We ran LDA on Sn3GeSe4 [Pm] (-2.25% uniaxial strain along [010]) and found that its computed energy gap is 0.39 eV.
We ran HISS on NaMgAsO4 [I-4] (at 20 GPa) and found that its computed energy gap is 7.27 eV.
When Cs₂CaCdP₂ [P4̄m2] is calculated with PBEsol, the minimum optical phonon frequency ω_min at the Γ point (imaginary modes negative) is 55.27 cm-1.
When Zr2SSeTe2 [P3m1] is calculated with r²SCAN+D3(BJ), the density of states within about 0.2 eV of the Fermi energy is 0.378 states/eV per atom.
We ran r2SCAN on TiNiSi₄ [P4/mmm] (-0.8% biaxial strain in the (100) plane) and found that its bulk resistivity at room temperature is 15.7 micro-ohm cm.
When Mg5SSeTe3 [R3m] (+0.8% uniaxial strain along [0001]) is calculated with PET-MAD-S 1.6+D3(BJ) (machine-learned potential), the mean atomic volume is 29.3 Å³ per atom.
When CaPdBi₂O₆ [R3] (on the lattice of SrPdBi2O6) is calculated with HSE06, the computed lowest direct band-gap energy E_dir is 2.461 eV.
We ran rVV10 on Pb₃Zn₂S₅ [R3m] and found that its hole effective mass (harmonic mean over directions) is 0.693 m_0.
We ran PBEsol on MgMn₂Zn₄O₇ [R3m] (remark: not the ground state) and found that its mean atomic volume is 12.1 Å³ per atom.
We ran MACE-MPA-0 (machine-learned potential) on Y₂In₂AlN₅ [R3̄m] and found that its mean atomic volume is 12.8 Å³ per atom.
When TiTa2Mn3 [P4/mmm] is calculated with PBEsol, the formation energy per atom is -0.29 eV per atom.
When OsHCl₆ [C2/m] (at 2 GPa) is calculated with LDA, the net spin moment is 0.00 Bohr magnetons per atom.
We ran HSE06 on BaCaTe2 [R3m] and found that its computed energy gap is 2.31 eV.
We ran PBEsol on YSc₃As₃S [Amm2] and found that its longitudinal wave velocity of the polycrystalline aggregate is 5.934 km/s, its transverse elastic wave velocity in the polycrystal is 3.514 km/s and its elastic Debye temperature θD is 426.3 K.
When Na₄BrCl₃ [Amm2] is calculated with PBEsol, the effective mass of electrons is 0.47 m_0.
When Pb₃S₂Cl₂ [C2/m] is calculated with mBEEF, the effective mass of electrons is 0.36 m_0.
When L12-ordered Ni₃Co (+1.6% biaxial strain in the (001) plane) is calculated with PET-OMat-S (machine-learned potential), the E(ε) − E(0) is 3.866 meV per atom and the average in-plane stress (σxx + σyy)/2 (tensile > 0) is 3.434 GPa.
We ran PBEsol on ScTaP2 [P4/mmm] (on the lattice of ScZrP2) and found that its resistivity–mean free path product in the basal plane is 9.725 10⁻¹⁶ Ω m² and its ρλ figure of merit for c-axis transport is 9.090 10⁻¹⁶ Ω m².
We ran PBEsol on Ti4Pt4PbSi3 [I-42m] and found that its effective mass of electrons is 0.60 m_0.
When bcc sulfur hexafluoride [Im3̄m] (at 4 GPa) is calculated with HSE06+D3 (remark: doubtful: two programs disagree under rVV10), the a is 5.456 Å and the relative change in volume ΔV/V0 is -15.68 %. When SF6 (Im-3m) at ambient pressure is measured, a = 5.89 Å (190 K, neutron powder diffraction).
We ran HSE06 on Cu2Sn [Fm-3m] and found that its density of states within about 0.2 eV of the Fermi energy is 0.330 states/eV per atom and its average band velocity magnitude at EF is 12.87 10⁵ m/s.
We ran HISS on PdAuAgIn2 [P3m1] and found that its computed energy gap is 0.00 eV.
When HfSn₃S₄Se₄ [P3m1] is calculated with rVV10 (remark: without LO-TO splitting), the highest phonon wavenumber at q = 0 (without LO–TO splitting) is 310 cm-1.
When rubidium cadmium chloride (RbCdCl₃) [P6₃/mmc] (-1.5% biaxial strain in the (10-10) plane) is calculated with r²SCAN+D3(BJ)-ATM+SOC, the computed energy gap is 4.21 eV.